Relaxed structures from a DFT study of interstitial Cl in PbS (Fm-3m)

They can include metastable forms and reference structures, such as a clean host or a free molecule. Learned potentials proposed many of the starting structures, and made any amorphous part.

A periodic cell (ClPb27S27, charge -1), relaxed in r2SCAN+rVV10:
55
Lattice="8.9129 0 -8.9129 0 8.9129 -8.9129 8.9129 8.9129 0" pbc="T T T"
Pb 14.854 14.821 -17.787
S 8.804 8.832 -14.95
S 11.843 11.843 -14.87
Pb 5.953 8.908 -14.78
Pb 11.908 8.894 -14.806
Pb 8.928 11.822 -14.843
Pb 14.885 11.899 -14.773
Pb 12.038 14.799 -14.678
S 14.747 14.823 -14.746
S 8.984 6.067 -12.353
S 11.966 14.82 -11.97
Pb 3.019 8.899 -11.851
S 5.885 8.903 -11.914
Pb 8.958 8.918 -11.926
S 11.868 8.916 -11.949
S 8.896 11.907 -11.903
S 14.841 11.869 -11.872
Pb 8.926 14.818 -11.852
Pb 14.904 8.934 -11.811
Pb 6.007 11.915 -11.794
Pb 11.943 11.894 -11.835
Pb 8.974 3.087 -11.695
Pb 6.122 5.98 -11.68
Cl 8.272 5.27 -9.53
S 8.618 9.036 -9.167
S 12.016 5.694 -9.14
S 8.67 14.581 -9.125
S 2.84 8.814 -8.996
S 11.921 11.784 -8.953
Pb 12.073 9.047 -8.919
S 14.768 9.044 -8.934
Pb 2.963 11.81 -8.876
Pb 8.934 11.844 -8.867
S 5.903 11.902 -8.901
Pb 11.727 14.848 -8.884
Pb 8.944 17.609 -8.853
S 8.96 2.404 -8.841
Pb 6.102 3.09 -8.826
S 5.439 6.063 -8.819
Pb 5.869 8.916 -8.845
Pb 9.735 6.78 -8.068
Pb 8.917 14.853 -6.062
S 2.842 5.899 -6.039
S 11.8 8.909 -5.995
S 5.863 2.922 -5.948
Pb 2.987 2.958 -5.904
Pb 5.887 5.933 -5.914
S 5.85 8.92 -5.932
S 8.849 11.793 -5.879
S 8.661 5.72 -5.781
Pb 8.882 9.05 -5.732
S 2.935 2.914 -3.026
Pb 2.979 5.925 -2.999
S 5.932 5.931 -2.958
S 8.863 9.043 -3.029

A periodic cell (ClPb64S64, charge +1), relaxed in r2SCAN+rVV10:
129
Lattice="-11.8838 0 11.8838 0 11.8838 11.8838 -11.8838 11.8838 0" pbc="T T T"
Pb -11.882 11.891 0.029
S -5.94 5.93 2.947
Pb -5.964 8.9 2.936
Pb -8.922 11.866 2.945
S -2.982 2.956 2.953
Pb -11.891 8.897 3.008
S -8.945 8.897 2.954
S -11.882 11.869 2.96
Pb -5.934 0.005 5.929
S -5.957 2.966 5.922
S -8.931 5.928 5.903
Pb -6.122 5.927 5.921
Pb -14.818 8.892 5.927
S -11.926 8.89 5.921
Pb -8.999 8.921 5.919
S -6.195 8.909 5.897
S -14.865 11.904 5.944
Pb -11.88 11.873 5.926
S -8.955 11.891 5.912
Pb -6.027 11.917 5.924
Pb -14.866 14.729 5.937
S -11.895 14.895 5.924
Cl -3.036 5.911 5.967
Pb -3.362 9.094 6.099
Pb -11.897 8.901 8.841
S -8.923 2.96 8.891
Pb -5.958 2.955 8.897
S -11.917 5.924 8.857
Pb -8.936 5.908 8.899
S -5.979 5.935 8.892
S -14.862 8.899 8.869
S -8.928 8.907 8.894
Pb -6.02 8.902 8.929
S -2.999 8.909 8.943
S -17.845 11.878 8.893
Pb -14.865 11.865 8.924
S -11.909 11.888 8.873
Pb -8.932 11.898 8.893
S -5.971 11.878 8.893
Pb -2.989 11.913 8.948
S -14.869 14.845 8.903
Pb -11.897 14.861 8.902
S -8.925 14.856 8.89
Pb -5.965 14.853 8.905
S -11.927 17.819 8.913
Pb -14.871 17.797 9.048
Pb -11.969 20.775 9.211
S -11.922 8.895 11.663
Pb -11.869 5.906 11.828
S -8.918 5.929 11.838
Pb -8.897 8.908 11.807
Pb -11.884 11.894 11.831
S -8.921 11.873 11.847
S -8.922 17.815 11.847
Pb -8.916 2.941 11.854
S -11.896 2.955 11.867
S -14.863 5.929 11.906
Pb -5.966 5.916 11.873
S -17.849 8.903 11.855
Pb -14.881 8.919 11.855
S -5.963 8.903 11.856
S -20.808 11.873 11.858
Pb -17.84 11.876 11.873
S -14.865 11.873 11.89
Pb -5.957 11.889 11.869
S -2.984 11.874 11.895
S -17.837 14.843 11.865
Pb -14.865 14.814 11.892
S -11.896 14.839 11.869
Pb -8.916 14.844 11.857
S -5.952 14.848 11.863
Pb -2.979 14.837 11.884
S -14.866 17.812 11.872
Pb -11.872 17.789 11.916
Pb -5.966 17.812 11.865
Pb -14.875 20.804 11.941
S -11.897 20.779 12.059
Pb -11.753 8.933 14.501
Pb -14.822 5.988 14.735
Pb -11.879 2.98 14.83
S -11.847 5.905 14.771
Pb -8.897 5.905 14.797
S -14.912 8.888 14.782
S -8.875 8.898 14.813
S -17.821 11.873 14.837
S -11.863 11.858 14.807
Pb -8.898 11.892 14.823
S -5.931 11.874 14.833
Pb -2.965 11.887 14.838
S -20.801 14.839 14.829
Pb -17.823 14.83 14.831
S -14.864 14.834 14.844
Pb -11.88 14.815 14.836
S -8.92 14.841 14.83
Pb -5.934 14.855 14.839
S -17.806 17.811 14.831
S -11.889 17.783 14.847
Pb -8.925 17.816 14.816
Pb -17.773 20.787 14.821
S -14.863 20.774 14.842
Pb -14.836 11.821 14.854
Pb -14.851 17.789 14.861
S -12.741 8.69 17.032
Pb -20.491 20.778 17.715
Pb -11.859 11.846 17.835
S -8.905 11.882 17.787
Pb -20.799 14.842 17.799
Pb -14.867 14.833 17.823
S -11.895 14.776 17.815
Pb -8.92 14.801 17.801
S -17.839 14.855 17.806
Pb -23.638 17.806 17.811
S -20.793 17.81 17.77
Pb -17.79 17.79 17.808
S -14.853 17.801 17.824
Pb -11.901 17.795 17.813
S -17.654 20.788 17.808
S -14.912 11.879 17.852
S -11.263 8.965 18.436
Pb -8.934 11.835 20.77
S -11.917 11.889 20.801
Pb -11.894 14.82 20.787
S -14.871 14.855 20.782
S -17.847 17.819 20.765
Pb -14.858 17.824 20.778
Pb -20.814 17.857 20.776
S -20.796 20.795 20.788
Pb -17.828 20.791 20.796
Pb -20.791 20.793 23.761

A periodic cell (ClPb27S27, charge +1), relaxed in r2SCAN+rVV10:
55
Lattice="8.9129 0 -8.9129 0 8.9129 -8.9129 8.9129 8.9129 0" pbc="T T T"
S 8.82 8.844 -14.958
S 11.654 11.904 -14.96
S 14.72 14.8 -14.905
Pb 14.823 17.748 -14.864
Pb 14.445 11.889 -14.676
S 8.816 11.902 -12.128
S 8.811 5.971 -11.969
Pb 8.869 8.843 -11.964
S 11.783 8.923 -11.99
Pb 11.778 11.873 -12.005
S 11.792 14.854 -11.981
S 5.829 8.895 -11.933
S 14.76 11.865 -11.871
Pb 14.798 14.882 -11.922
Pb 8.795 2.931 -11.697
Pb 9.104 11.893 -9.33
S 8.872 8.81 -9.065
S 8.876 14.796 -9.05
Pb 11.712 2.948 -9.02
S 5.884 5.923 -8.978
S 11.842 5.91 -9.018
Pb 8.902 5.965 -8.967
Pb 11.847 8.844 -8.986
S 2.926 8.896 -9.035
S 14.802 8.858 -8.975
Cl 5.83 11.82 -9.025
S 11.902 11.868 -9.011
Pb 14.813 11.861 -8.965
Pb 11.851 14.885 -8.982
Pb 8.912 17.748 -8.951
S 8.89 2.888 -8.884
Pb 14.835 6.021 -8.942
Pb 5.94 8.755 -8.925
S 8.004 11.599 -6.855
Pb 3.17 2.922 -6.067
S 2.895 5.971 -6.052
S 8.803 6.03 -6.058
S 11.828 8.902 -6.074
S 5.986 2.895 -5.957
Pb 8.852 2.952 -6.02
Pb 5.899 5.968 -5.964
Pb 11.8 5.971 -5.998
S 5.799 8.813 -5.989
Pb 2.9 8.854 -5.993
Pb 8.896 8.893 -5.968
Pb 8.877 14.857 -5.984
S 9.402 12.033 -5.464
Pb 5.85 2.946 -3.149
Pb 2.895 5.908 -3.051
Pb 8.864 5.97 -3.061
S 2.898 2.987 -3.045
S 5.843 5.906 -3.027
Pb 5.874 8.844 -3.017
S 8.787 8.906 -3.031
Pb 11.831 8.913 -3.038

A periodic cell (ClPb64S64, charge +1), relaxed in r2SCAN+rVV10:
129
Lattice="-11.8838 0 11.8838 0 11.8838 11.8838 -11.8838 11.8838 0" pbc="T T T"
Pb -2.986 2.991 0.014
Pb -9.083 11.884 2.944
S -2.978 2.945 2.957
Pb -5.942 2.97 2.971
S -5.956 5.959 2.958
Pb -5.935 8.799 2.979
S -8.924 8.906 2.953
Pb -14.886 11.881 3.004
S -11.898 11.884 2.952
S -5.957 2.945 5.936
Pb -8.898 2.99 5.928
Pb -2.992 2.979 5.922
S -8.931 5.941 5.924
S -2.996 5.98 5.918
S -11.927 8.928 5.908
Pb -8.964 8.89 5.925
Pb -3.017 8.874 5.898
Pb -17.794 11.88 5.912
S -14.889 11.905 5.908
Pb -11.967 11.892 5.937
S -9.143 11.885 5.901
S -11.923 14.888 5.916
Pb -8.971 14.883 5.926
Pb -5.973 5.949 5.959
S -6.019 8.854 5.953
Pb -6.312 11.933 6.192
Pb -14.861 11.892 8.83
S -8.933 2.979 8.893
Pb -5.961 2.989 8.892
Pb -8.949 5.942 8.901
S -5.963 5.941 8.911
S -11.901 5.952 8.896
Pb -2.985 5.96 8.903
S -14.889 8.929 8.872
Pb -11.916 8.895 8.881
S -8.951 8.923 8.896
Pb -5.976 8.878 8.914
S -3.02 8.936 8.902
S -17.846 11.885 8.902
S -11.899 11.899 8.9
Pb -9.006 11.89 8.935
S -14.883 14.888 8.875
Pb -11.912 14.894 8.886
S -8.943 14.861 8.899
S -11.904 17.847 8.893
Pb -8.947 17.841 8.901
S -5.974 11.886 8.973
Pb -3.044 11.852 9.188
Pb -17.853 11.884 11.715
S -14.896 11.886 11.656
Pb -11.896 5.943 11.848
Pb -14.872 8.89 11.834
S -11.902 8.924 11.847
Pb -11.861 11.891 11.793
Pb -14.87 14.885 11.829
S -11.906 2.979 11.865
Pb -8.926 2.975 11.871
S -14.873 5.941 11.868
S -8.928 5.944 11.869
Pb -5.963 5.939 11.861
S -17.844 8.907 11.874
Pb -8.932 8.896 11.865
S -5.965 8.911 11.888
S -20.825 11.887 11.857
S -8.934 11.887 11.864
Pb -5.97 11.884 11.93
S -17.842 14.854 11.88
S -11.899 14.861 11.854
Pb -8.929 14.877 11.869
S -5.963 14.852 11.891
S -14.874 17.827 11.87
Pb -11.896 17.841 11.851
S -8.931 17.83 11.867
Pb -14.869 20.771 11.898
S -11.907 20.804 11.853
Pb -8.927 20.799 11.87
S -2.989 11.882 12.04
Pb -14.605 11.935 14.487
Pb -11.905 2.988 14.837
S -11.887 5.94 14.834
Pb -8.937 5.938 14.834
Pb -14.839 5.95 14.825
S -14.846 8.854 14.78
Pb -11.883 8.878 14.822
S -8.91 8.911 14.833
Cl -17.9 11.848 14.783
S -11.825 11.886 14.824
Pb -8.867 11.884 14.827
S -14.84 14.826 14.815
S -20.801 14.854 14.838
Pb -11.867 14.893 14.84
S -8.906 14.851 14.835
S -17.833 17.771 14.849
Pb -14.839 17.822 14.835
S -11.892 17.828 14.831
Pb -8.938 17.828 14.834
S -14.867 20.763 14.836
Pb -11.905 20.781 14.835
S -5.938 11.866 14.86
Pb -17.816 14.933 14.866
Pb -17.83 20.778 14.852
S -15.698 11.593 16.985
Pb -11.895 5.959 17.812
S -11.896 8.935 17.778
Pb -11.61 11.851 17.753
S -8.758 11.883 17.808
S -17.867 14.826 17.842
Pb -14.843 14.909 17.839
S -11.873 14.896 17.798
S -20.811 17.828 17.808
Pb -17.847 17.822 17.842
S -14.864 17.835 17.818
Pb -11.892 17.82 17.813
Pb -20.783 20.771 17.812
S -17.845 20.763 17.815
Pb -14.87 20.79 17.814
S -14.302 12.127 18.379
Pb -11.922 8.95 20.76
S -11.893 11.908 20.789
Pb -8.949 11.889 20.791
Pb -11.913 14.842 20.768
Pb -17.842 14.892 20.815
S -14.884 14.896 20.807
S -17.85 17.827 20.788
Pb -14.869 17.821 20.791
S -20.829 20.804 20.774
Pb -17.846 20.781 20.777
Pb -11.89 11.889 23.732
Pb -17.847 17.828 23.743

A periodic cell (ClPb64S64, charge +1), relaxed in r2SCAN+rVV10:
129
Lattice="-11.8838 0 11.8838 0 11.8838 11.8838 -11.8838 11.8838 0" pbc="T T T"
Pb -2.981 2.979 0.031
Pb -8.929 8.939 0.012
S -5.38 5.632 2.439
S -2.937 2.922 3.004
S -8.966 8.974 2.971
Pb -5.978 8.966 3.031
Pb -14.849 11.885 2.986
S -11.884 11.883 2.997
Pb -8.929 11.877 2.964
Pb -11.859 14.835 2.985
S -6.753 6.265 3.815
S -2.893 5.938 5.936
Pb -8.895 9.033 5.95
S -5.902 3.007 5.976
Cl -8.951 5.973 6.042
Pb -14.855 8.931 5.965
S -11.867 8.916 5.964
S -5.907 8.971 6.024
Pb -17.795 11.877 5.975
S -14.842 11.88 5.966
Pb -11.887 11.884 5.961
S -8.905 11.87 5.966
Pb -5.911 11.878 5.981
Pb -14.817 14.819 5.952
S -11.85 14.859 5.96
Pb -5.668 5.887 6.309
Pb -11.878 2.97 8.929
S -8.901 2.97 8.924
Pb -14.844 5.936 8.947
Pb -17.828 8.933 8.913
Pb -11.885 8.906 8.937
S -8.909 8.917 8.932
Pb -20.795 11.883 8.938
S -17.824 11.879 8.94
S -11.88 11.879 8.938
Pb -8.909 11.883 8.939
S -5.94 11.882 8.941
S -14.844 14.85 8.946
Pb -11.883 14.833 8.932
Pb -5.935 14.836 8.912
S -8.904 14.858 8.911
S -11.903 17.822 8.949
Pb -11.886 20.812 8.937
S -11.91 5.937 8.958
S -14.854 8.906 8.954
Pb -5.941 8.933 8.972
S -2.965 8.899 8.959
Pb -14.85 11.871 8.95
Pb -2.967 11.886 8.951
Pb -17.818 14.82 8.974
Pb -14.806 17.82 9.009
Pb -8.905 5.941 9.092
S -5.974 5.934 9.134
S -11.884 2.961 11.899
S -14.83 5.917 11.862
Pb -11.894 5.936 11.894
S -8.903 5.936 11.905
S -17.853 8.885 11.903
Pb -14.872 8.885 11.923
S -11.898 8.9 11.908
Pb -8.92 8.935 11.911
S -5.955 8.885 11.931
S -20.793 11.88 11.896
Pb -17.829 11.87 11.905
S -14.854 11.86 11.906
Pb -11.905 11.876 11.897
S -8.914 11.877 11.903
Pb -5.941 11.884 11.895
S -2.965 11.87 11.898
Pb -0.02 11.881 11.896
Pb -20.801 14.827 11.909
S -17.833 14.816 11.91
Pb -14.862 14.821 11.903
S -11.892 14.846 11.897
Pb -8.905 14.823 11.87
S -5.949 14.802 11.874
S -14.851 17.807 11.884
Pb -11.96 17.823 11.865
S -8.905 17.819 11.857
Pb -14.869 20.809 11.916
S -11.901 20.785 11.901
Pb -17.826 17.818 11.975
Pb -9.256 17.763 14.629
Pb -8.919 11.879 14.849
S -8.924 14.888 14.846
S -11.717 5.94 14.912
Pb -14.562 5.986 14.917
S -14.845 8.887 14.911
Pb -11.861 8.936 14.878
S -8.913 8.948 14.875
S -5.933 11.833 14.874
S -17.836 11.859 14.894
Pb -14.859 11.866 14.873
S -11.882 11.881 14.881
Pb -17.828 14.845 14.876
S -14.862 14.814 14.887
Pb -11.928 14.823 14.864
Pb -5.919 14.761 14.858
S -20.786 14.885 14.871
Pb -20.741 17.828 14.87
S -17.848 17.789 14.901
Pb -14.926 17.813 14.876
S -12.088 17.823 14.899
Pb -17.827 20.795 14.88
S -14.876 20.772 14.895
Pb -11.924 20.818 14.871
S -14.836 11.881 17.844
Pb -11.884 11.884 17.846
S -8.896 11.93 17.841
Pb -14.853 14.829 17.848
Pb -8.888 14.767 17.828
Pb -20.776 14.856 17.83
S -17.811 14.882 17.837
S -11.861 14.858 17.839
S -20.762 17.838 17.841
Pb -17.811 17.825 17.803
S -14.834 17.822 17.816
Pb -12.029 17.824 17.842
Pb -20.783 20.807 17.844
Pb -14.839 8.945 17.865
S -11.853 8.915 17.85
Pb -23.697 17.824 17.856
S -17.811 20.83 17.856
S -17.862 17.824 20.659
S -11.88 11.882 20.821
S -14.845 14.843 20.822
Pb -20.8 17.825 20.758
S -20.792 20.797 20.802
Pb -17.87 17.863 23.503

A periodic cell (ClPb27S27, charge +1), relaxed in HSE06:
55
Lattice="8.9129 0 -8.9129 0 8.9129 -8.9129 8.9129 8.9129 0" pbc="T T T"
Cl 11.886 11.785 -14.964
S 14.954 14.772 -14.957
S 8.899 8.871 -14.92
Pb 14.905 17.754 -14.899
S 12.53 14.294 -12.697
S 11.865 8.89 -11.955
S 8.902 11.811 -11.957
Pb 6.201 5.943 -11.872
S 9.005 5.891 -11.916
S 5.938 8.867 -11.938
Pb 8.917 8.861 -11.91
Pb 5.958 11.811 -11.9
S 14.909 11.771 -11.935
Pb 11.838 11.694 -11.726
S 11.299 15.135 -11.335
S 11.792 5.92 -9.109
S 8.88 2.92 -8.968
S 5.863 5.879 -8.985
Pb 8.902 5.888 -8.992
S 8.875 8.882 -8.976
Pb 11.88 8.868 -8.989
S 14.811 8.87 -8.962
S 5.922 11.816 -8.964
Pb 8.867 11.831 -8.969
Pb 14.892 11.814 -8.98
Pb 5.978 14.809 -8.954
Pb 8.927 17.756 -8.974
S 2.929 8.922 -8.947
Pb 5.94 8.867 -8.941
S 11.864 11.822 -8.895
S 8.823 14.822 -8.94
Pb 3.017 5.853 -8.688
Pb 11.824 6.135 -6.323
S 5.955 2.897 -5.995
Pb 8.784 2.899 -6.002
Pb 5.97 5.923 -5.976
S 8.997 5.89 -5.974
Pb 2.996 8.744 -5.971
S 5.937 8.857 -6.006
Pb 8.89 8.86 -5.975
S 11.856 8.933 -6.027
Pb 6.092 11.847 -5.958
S 8.912 11.82 -6.009
Pb 11.908 11.818 -5.971
Pb 8.864 14.825 -6.029
S 3.069 5.916 -5.88
Pb 8.643 5.84 -3.074
S 5.824 5.86 -3.056
Pb 3.001 0.038 -2.998
S 2.986 2.898 -3.006
Pb 2.969 5.901 -3.015
Pb 5.972 8.881 -2.992
S 8.868 8.894 -3.036
Pb 8.881 11.789 -2.99
Pb 2.971 2.899 -0.19

A periodic cell (ClPb27S27, charge -1), relaxed in HSE06:
55
Lattice="8.9129 0 -8.9129 0 8.9129 -8.9129 8.9129 8.9129 0" pbc="T T T"
S 11.641 11.658 -15.105
S 15.102 15.094 -15.109
S 8.922 8.911 -14.86
Pb 11.865 8.931 -14.877
Cl 13.367 13.358 -13.363
S 8.906 5.945 -11.871
S 5.944 8.866 -11.882
Pb 8.912 8.909 -11.887
Pb 14.875 8.925 -11.866
S 11.866 8.97 -11.864
S 8.899 11.855 -11.872
Pb 6.091 6.017 -11.739
Pb 11.723 11.814 -11.725
S 15.106 11.651 -11.64
S 11.628 15.098 -11.634
Pb 5.975 2.937 -8.911
S 8.912 2.951 -8.911
S 5.954 5.946 -8.922
Pb 8.915 5.936 -8.911
S 11.869 5.948 -8.907
Pb 2.939 5.973 -8.909
S 2.968 8.911 -8.905
Pb 5.939 8.909 -8.915
S 8.912 8.906 -8.913
Pb 11.884 8.907 -8.912
S 14.857 8.91 -8.922
S 5.953 11.856 -8.926
Pb 8.911 11.872 -8.913
S 11.872 11.857 -8.897
S 8.911 14.846 -8.912
Pb 8.912 17.821 -8.915
Pb 11.743 6.017 -6.087
Pb 6.092 11.817 -6.095
Pb 8.914 2.94 -5.974
S 8.923 5.947 -5.957
Pb 0.005 5.972 -5.974
Pb 14.869 8.911 -5.961
S 5.963 8.97 -5.963
S 8.927 11.858 -5.955
Pb 3.016 2.993 -5.897
S 5.891 3.041 -5.891
S 3.029 5.885 -5.887
Pb 5.899 5.917 -5.896
Pb 8.914 8.907 -5.94
S 11.883 8.871 -5.945
S 3.029 3.042 -3.025
Pb 5.9 2.993 -3.016
Pb 3.017 5.917 -3.017
S 5.881 5.88 -3.031
S 8.904 8.909 -2.969
Pb 11.867 8.91 -2.956
Pb 0.005 2.937 -2.939
Pb 8.906 5.972 -2.941
Pb 2.94 2.938 -0.002
Pb 5.973 5.972 -0.008

A periodic cell (ClPb27S27, charge +1), relaxed in DD-RSH-CAM:
55
Lattice="8.9129 0 -8.9129 0 8.9129 -8.9129 8.9129 8.9129 0" pbc="T T T"
Cl 11.889 11.789 -14.961
S 14.95 14.769 -14.952
S 8.901 8.872 -14.92
Pb 14.903 17.754 -14.898
S 12.53 14.295 -12.698
S 11.866 8.892 -11.957
S 8.902 11.807 -11.961
Pb 6.201 5.944 -11.87
S 9.004 5.887 -11.918
S 5.94 8.871 -11.937
Pb 8.916 8.861 -11.911
Pb 5.958 11.812 -11.9
S 14.907 11.774 -11.936
Pb 11.838 11.697 -11.727
S 11.303 15.132 -11.337
S 11.791 5.916 -9.109
S 8.88 2.918 -8.968
S 5.862 5.879 -8.983
Pb 8.899 5.887 -8.991
S 8.875 8.883 -8.975
Pb 11.879 8.869 -8.988
S 14.81 8.871 -8.961
S 5.92 11.815 -8.962
Pb 8.868 11.832 -8.969
Pb 14.889 11.814 -8.979
Pb 5.974 14.808 -8.955
Pb 8.925 17.756 -8.974
S 2.928 8.921 -8.947
Pb 5.938 8.868 -8.941
S 11.863 11.818 -8.891
S 8.825 14.823 -8.944
Pb 3.015 5.851 -8.685
Pb 11.827 6.133 -6.325
S 5.955 2.897 -5.995
Pb 8.791 2.899 -6.003
Pb 5.973 5.922 -5.976
S 9 5.888 -5.975
Pb 2.995 8.751 -5.972
S 5.936 8.861 -6.005
Pb 8.891 8.862 -5.976
S 11.855 8.938 -6.029
Pb 6.087 11.845 -5.959
S 8.914 11.819 -6.01
Pb 11.908 11.821 -5.97
Pb 8.868 14.822 -6.027
S 3.069 5.917 -5.88
Pb 8.643 5.838 -3.076
S 5.824 5.863 -3.054
Pb 3.003 0.037 -3.002
S 2.986 2.896 -3.006
Pb 2.969 5.9 -3.017
Pb 5.971 8.88 -2.992
S 8.87 8.891 -3.035
Pb 8.884 11.789 -2.992
Pb 2.97 2.9 -0.184

A periodic cell (ClPb27S27, charge -1), relaxed in DD-RSH-CAM:
55
Lattice="8.9129 0 -8.9129 0 8.9129 -8.9129 8.9129 8.9129 0" pbc="T T T"
S 11.648 11.663 -15.099
S 15.097 15.091 -15.104
S 8.923 8.912 -14.86
Pb 11.867 8.927 -14.875
Cl 13.367 13.359 -13.363
S 8.909 5.944 -11.872
S 5.943 8.868 -11.884
Pb 8.912 8.909 -11.888
Pb 14.873 8.922 -11.868
S 11.866 8.971 -11.865
S 8.897 11.854 -11.873
Pb 6.089 6.011 -11.741
Pb 11.727 11.82 -11.727
S 15.1 11.656 -11.646
S 11.633 15.095 -11.639
Pb 5.973 2.938 -8.909
S 8.912 2.95 -8.911
S 5.954 5.945 -8.919
Pb 8.915 5.934 -8.911
S 11.87 5.947 -8.91
Pb 2.941 5.971 -8.905
S 2.968 8.912 -8.904
Pb 5.938 8.909 -8.915
S 8.912 8.907 -8.913
Pb 11.885 8.907 -8.913
S 14.857 8.91 -8.922
S 5.952 11.855 -8.929
Pb 8.911 11.873 -8.912
S 11.873 11.856 -8.893
S 8.911 14.846 -8.912
Pb 8.912 17.819 -8.915
Pb 11.746 6.011 -6.085
Pb 6.089 11.823 -6.091
Pb 5.956 0.002 -5.96
Pb 8.912 2.941 -5.973
S 8.92 5.946 -5.956
Pb 0.009 5.969 -5.973
S 5.962 8.97 -5.962
S 8.93 11.857 -5.954
Pb 3.012 2.989 -5.901
S 5.895 3.038 -5.895
S 3.025 5.888 -5.89
Pb 5.903 5.923 -5.9
Pb 8.914 8.908 -5.94
S 11.885 8.873 -5.944
Pb 2.955 0.002 -2.957
S 3.025 3.039 -3.022
Pb 5.905 2.989 -3.011
Pb 3.013 5.924 -3.013
S 5.885 5.884 -3.028
S 8.904 8.91 -2.969
Pb 0.007 2.938 -2.94
Pb 8.903 5.969 -2.942
Pb 2.941 2.938 -0.005
Pb 5.971 5.969 -0.011
